DFT results

Crystal  Space group  System  experiment  Functional  Remark  Result
trigonal sodium cobalt oxide  P-3m1  -  -  GGA-PBE  -  formation energy -1.26 eV/atom
monoclinic Co3MgO12V4  C2/m  -  -  PBE+U  -  largest spin moment on one atom 2.670 μB
MgZnGe2Sb4  I-4  -  -  MACE-MPA-0 (machine-learned potential)  -  bulk modulus 44 GPa
MgSnSTe  P4/mmm  -  -  GGA-PBE  -  formation energy -0.56 eV/atom
rhombohedral silver orthoborate  R-3c  +0.75% (0001) biaxial strain  unstrained Ag3BO3 (R-3c): a = 9.878, c = 13.512 Å (diffraction)  GGA-PBE  -  lattice constant a 9.899 Å; lattice constant c 14.19 Å; density 6.329 g/cm³; mean distance to the nearest neighbour 1.715 Å; shortest distance from Ag to its first shell of neighbours 2.149 Å; longest distance from Ag to its first shell of neighbours 2.150 Å
In5Sb4As  R3m  -3% uniaxial strain along [0001]  -  DFT-LDA  -  density of states within about 0.2 eV of the Fermi level 0.043 states/eV per atom
β-Li2SO4  P21/c  -2.25% uniaxial strain along [010]  -  r²SCAN+D3(BJ)  doubtful  hole mass (harmonic mean over directions) 5.921 m_e
orthorhombic ordered Ba0.5Sr0.5Zr0.5Ti0.5O3  Pmm2  -2.4% [001] uniaxial strain  -  LAK  -  hole mass (harmonic mean over directions) 1.386 m_e
HfO2  P42/nmc  -3% biaxial strain in the (001) plane  unstrained HfO2 (phase not stated): static permittivity 25 (bulk value)  GGA-PBEsol  doubtful  static dielectric constant 33.0
hexagonal Ba3Nb2O9Sr  P63/mmc  +1.5% [1-100] uniaxial strain  -  HSE06@PBE  -  theoretical band gap 5.31 eV
tetragonal Ca2CdH6  I4/mmm  -  -  PET-OMAD-S (machine-learned potential)  -  elastic constant C44 2.31 GPa; Poisson's ratio (Hill average) 0.393
Li2TaNbO6  R3  -  -  PET-MAD-S 1.6 (machine-learned potential)  -  volume 11.1 Å³/atom
W4Ti  R-3m  -  -  PET-OMAD-S (machine-learned potential)  -  shear modulus (Hill average) 92.84 GPa; Young's modulus (Hill average) 247.8 GPa; elastic constant C11 373.8 GPa; elastic constant C12 191.3 GPa; elastic constant C13 185.3 GPa; elastic constant C33 377.5 GPa
tetragonal O9Ru2SnSr3  P4/mmm  +1% (110) biaxial strain  -  GGA-PBE  -  volume 13.2 Å³/atom
trigonal MoN2Ru  P3m1  at 10 GPa  -  GGA-PBE  -  theoretical band gap 0.00 eV
trigonal Au2Br2ClCu  P3m1  -  -  PBE+D3(BJ)  -  density 8.745 g/cm³; mean distance to the nearest neighbour 2.684 Å; lattice constant a 3.716 Å; lattice constant c 10.37 Å; mean distance from the Au site to its 3 nearest neighbours 2.816 Å
tetragonal ordered Ba0.5Ca0.5MgO2  P4/mmm  -  -  MACE-MPA-0 (machine-learned potential)  -  elastic constant C44 10.22 GPa
GeTiO4  Cmmm  -  -  PBE0  -  theoretical band gap 3.51 eV
monoclinic Au7In3  C2  -  Au7In3 (Au7In3 type, P-3): density 15.79 g/cm³ (measured density)  GGA-PBE  -  density 14.76 g/cm³; mean distance to the nearest neighbour 2.899 Å; lattice constant a 10.19 Å; lattice constant b 5.157 Å; lattice constant c 8.035 Å; β of the conventional cell 113.3 °
orthorhombic Al2As2InP  Imm2  -  -  PET-OMAD-S (machine-learned potential)  -  formation energy -0.38 eV/atom
hexagonal BaCu  P63/mmc  -  a = 4.499, c = 16.25 Å  GGA-PBE  -  lattice constant a 4.486 Å; lattice constant c 16.73 Å; density 4.574 g/cm³; mean distance to the nearest neighbour 2.964 Å; shortest distance from Cu to another atom 2.590 Å
Ti2WMoSi4  Pmm2  +3% biaxial strain in the (001) plane  -  GGA-PBEsol  -  lattice constant a 3.141 Å; lattice constant b 8.246 Å; lattice constant c 4.555 Å; density 6.866 g/cm³; mean distance to the nearest neighbour 2.644 Å; shortest distance from W to its first shell of neighbours 2.630 Å
trigonal ordered CuIn0.25Ga0.75O2  P-3m1  -  -  vdW-DF-cx  -  electron effective mass 0.45 m_e
trigonal ordered Ga0.5Al0.5P  P3m1  -  -  GFN1-xTB (tight binding)  -  shear modulus (Hill average) 38.07 GPa; Young's modulus (Hill average) 96.45 GPa; elastic constant C11 124.4 GPa; elastic constant C12 47.39 GPa; elastic constant C13 32.82 GPa; elastic constant C33 145.5 GPa
B2 CoFe  -  -3% axial strain along [110] at fixed cross-section  unstrained CoFe (Pm-3m): saturation moment per atom 2.4 μB (nearly complete atomic order)  WC  -  magnetic moment 2.23 μB/atom
tetragonal ordered YSc0.5Ga0.5N2  I4/mmm  -  -  GGA-PBE  -  bulk modulus 159 GPa
rhombohedral InO6Sc2Y  R3  +1% (0001) biaxial strain  -  r²SCAN  -  energy relative to the unstrained cell 2.487 meV/atom; mean in-plane stress, positive in tension 3.388 GPa
PbRu2SnO6  P4/mmm  -  -  DFT-LDA  doubtful  volume 11.7 Å³/atom
rhombohedral CaF4Pb  R-3m  -1% (0001) biaxial strain  -  GGA-PBEsol  -  energy relative to the unstrained cell 1.314 meV/atom; mean in-plane stress, positive in tension -1.094 GPa
Mg3CdO4  Pm-3m  -  -  r²SCAN  -  theoretical band gap 1.83 eV
Ag3AsSe3  R3c  at 6 GPa  Ag3AsSe3 (R3c) at ambient pressure: a = 11.299, c = 8.759 Å (diffraction)  r²SCAN  -  lattice constant a 11.10 Å; lattice constant c 8.142 Å; density 7.285 g/cm³; mean distance to the nearest neighbour 2.470 Å; shortest distance from Ag to its first shell of neighbours 2.537 Å; longest distance from Ag to its first shell of neighbours 2.797 Å
ellisite (AsS3Tl3)  -  -  volume 26.41 Å³/atom (diffraction)  GGA-PBE  -  volume 29.2 Å³/atom